Simulation summary

Task: estimate the r2SCAN+D3(BJ) result for WTiS3Te [P3m1].
Answer: calculated band gap 0.00 eV

Task: estimate the GW (G0W0@PBEsol) result for WZ AlAs.
Answer: calculated band gap 2.35 eV
In the lab, AlAs (F-43m) shows a band gap of 2.2 eV (298 K).

Task: estimate the WC result for Ba2Ge [Pnma] (+2% uniaxial strain along [100]).
Answer: calculated band gap 0.00 eV

Task: estimate the DFT-PBEsol result for ZrNb5N6 [R32] (at a pressure of 1.5 GPa).
Answer: calculated band gap 0.00 eV

Q: What does DFT (LDA) give for delafossite AgInO2 [R-3m]?
A: The calculated band gap is 0.37 eV.
When AgInO2 (R-3m) is measured, the band gap is 2.05 eV (3-layer polytype, powder, diffuse reflectance).

Task: estimate the AM05 result for M'-YTaO4 [P2/c].
Answer: calculated band gap 3.98 eV
Experiment gives it an optical gap of 5.1 eV (at an unstated temperature, from absorption and luminescence, on a powder).

Q: What does DFT-PBEsol give for Ba2ZrTiO6 [I4/mmm] (on the lattice of Ba2ZrPbO6)?
A: The calculated band gap is 2.07 eV.
Measurements on unstrained Ba2ZrTiO6 (alloy, Pm-3m) find a band gap of 3.3 eV (diffuse reflectance).

Task: estimate the HSE06@PBE result for GeSiO4 [I41md].
Answer: calculated band gap 4.59 eV

Task: estimate the HSE06@PBE result for GeO2 [P6_422].
Answer: calculated band gap 5.13 eV
In the lab, GeO2 (rutile, P42/mnm) shows a band gap of 4.68 eV.

Q: What does PW91 give for AgAuSn2 [P-3m1]?
A: The calculated band gap is 0.00 eV.

Task: estimate the DFT-PBEsol result for ZrCo2 [Fd-3m] (in the ZrW2 lattice).
Answer: calculated band gap 0.00 eV

Task: estimate the GW (G0W0@PBE) result for KF [Fm-3m].
Answer: calculated band gap 9.83 eV
In experiments on KF (Fm-3m), the band gap is 10.7 eV (rocksalt).

Q: What does HSEsol give for a sheet of GeSe (-3% biaxial strain in its plane) (remark: doubtful: the k-points may have missed a band edge, or a crossing of bands)?
A: The calculated band gap is 0.74 eV.

Task: estimate the DFT (LDA) result for FeAsS [P2_1/c] (-1.5% equibiaxial strain in (100)) (remark: doubtful).
Answer: calculated band gap 0.81 eV
Experiment gives unstrained FeAsS (P21/c) a band gap of 0.78 eV.

Task: estimate the r2SCAN0 result for La2PbSnO6 [R-3].
Answer: calculated band gap 4.31 eV

Q: What does PBE+D3(BJ) give for rhombohedral Bi2Se3 (+3% equibiaxial strain in (0001)) (remark: doubtful: the gap is so narrow that the bands may be crossed or inverted)?
A: The calculated band gap is 0.02 eV.
Experiment gives unstrained Bi2Se3 (tetradymite, R-3m) a band gap of 0.27 eV (298 K).